crystal & symmetry & case & functional & remark & result & observed \\
\hline
Si9C & R3m & neutral Si vacancy (site 8 of 9), 40-atom cell, C-rich & LDA & doubtful: it includes the strain energy of another functional's geometry & energy of formation 3.08 eV & - \\
C2GeSn3 & P3m1, no. 156 & (11-20) face, 3.8 Å thick layer & GGA-PBE & - & IP 4.75 eV & - \\
3R-MoSSe & R3m, no. 160 & nanosheet, 2L & LDA & - & cleavage energy 0.26 J/m^2 & - \\
Ge2SnSiO8 & P1 & - & HSE06@PBE & - & theoretical band gap 5.22 eV & - \\
GeSiW & Cmmm, no. 65 & (010) face, 12.1 Å thick layer & r²SCAN & - & E_vac − E_F 4.39 eV & - \\
B1 magnesium oxide & - & (110) face, 10.5 Å thick layer & PBE0@PBE & - & theoretical min. direct gap 4.348 eV & bulk MgO (rocksalt, Fm-3m): band gap 7.5 eV (direct) \\
Sb2SeTe2 & R3m, no. 160 & - & optB88-vdW & - & volume per atom 32.2 Å³ per atom & Sb2SeTe2 (R-3m): volume 30.32 Å³/atom (302 K, diffraction) \\
PtTl2 & I4/mcm, no. 140 & neutral interstitial H atom (H_i), 24-atom host supercell, Tl-rich regime & PET-OMat-S (machine-learned potential) & - & energy of formation 0.16 eV & - \\
AlAsGa3P2Sb & Aem2, no. 39 & substitutional Be impurity at the Al site (BeAl), 1-in-4 replacement & r2SCAN+SOC & doubtful: it includes the strain energy of another functional's geometry & substitution energy 0.92 eV & - \\
Td-tungsten ditelluride & - & nanosheet, 1-layer slab & PET-OMAD-S (machine-learned potential) & doubtful: it includes the strain energy of another functional's geometry & formation enthalpy -0.06 eV per atom & - \\
NbRu2Ti & Fm-3m & (110) surface, 4.4 Å film & GGA-PBEsol & - & average nearest-neighbour interatomic distance 2.534 Å; slab thickness between the outermost nuclei 2.166 Å; shortest interatomic distance 2.534 Å & - \\
rock-salt PbSe & Fm-3m & neutral Se-on-Pb antisite, 32-atom cell, Se-rich & PET-OMat-S (machine-learned potential) & doubtful: it includes the strain energy of another functional's geometry & energy of formation 1.34 eV & - \\
NbO8V3 & Cmmm, no. 65 & neutral O self-interstitial (O_i), simulation box of 24 atoms & r²SCAN & - & density of states N(E) averaged over approximately E_F ± 0.4 eV 0.196 states/eV per atom; spin polarization P close to the Fermi level 95.93 %; net spin magnetic moment per cell 6 μB; largest atomic spin magnetic moment 1.258 μB & - \\
Hf5Si3 & P63/mcm, no. 193 & substitutional Nb impurity at the Hf site (NbHf) (15-fold site), dopant: Nb, 10% & LDA (VWN) & - & density of states N(E) averaged over approximately E_F ± 0.4 eV 0.573 states/eV per atom & - \\
SrBi3 & - & (111) film, about 12 Å thick, with P for the outermost Bi & PW91 & doubtful & density of states N(E) averaged over approximately E_F ± 0.2 eV 0.519 states/eV per atom & - \\
HfI2P2Zr & - & nanosheet & HSE06@PBE & doubtful: the step to a band edge, which was taken from another method's bands, may not hold here & IP 5.88 eV & - \\
hafnium oxide (HfO2) & P42/nmc, no. 137 & (100) face, 7.1 Å thick layer & GGA-PBE & - & IP 5.82 eV & - \\
HfNiSi2 & Pmn21, no. 31 & (100) face, 5.7 Å thick layer & r²SCAN & - & density of states N(E) averaged over approximately E_F ± 0.2 eV 0.583 states/eV per atom & - \\
Ge3Si5 & Pm, no. 6 & - & MACE-MPA-0 (machine-learned potential) & - & Voigt–Reuss–Hill shear modulus 44.84 GPa; polycrystalline Young's modulus (Hill) 113.2 GPa & - \\
hexagonal cadmium selenide & - & (10-10) face, 7.5 Å thick layer & HSE06@PBE & - & theoretical min. direct gap 2.118 eV & bulk CdSe (wurtzite, P63mc): band gap 1.73 eV (at Γ) \\
Br2I2PbSn & R3m, no. 160 & neutral antisite Br on the I sublattice (BrI) (next to 3 Sn), simulation box of 24 atoms & PBE+D3(BJ) & - & theoretical largest eigenvalue gap in the neighborhood of the Fermi level 2.060 eV; theoretical highest occupied to lowest unoccupied eigenvalue gap 2.060 eV & - \\
alpha-cristobalite silica & - & (001) face, 15.5 Å thick layer & LDA & - & E_surf 2.29 J/m^2 & SiO2 (phase not stated): mean surface energy 0.287 J/m² (surface free energy in vacuo) \\
lithium indium telluride (LiInTe2) & P3m1, no. 156 & neutral antisite In on the Te sublattice (InTe) (next to 3 In and 1 Li), simulation box of 36 atoms & optB88-vdW & - & theoretical highest occupied to lowest unoccupied eigenvalue gap 0.000 eV & - \\
K5Cl3Br2 & C2/m & - & GGA-PBE & - & formation enthalpy -1.92 eV per atom & - \\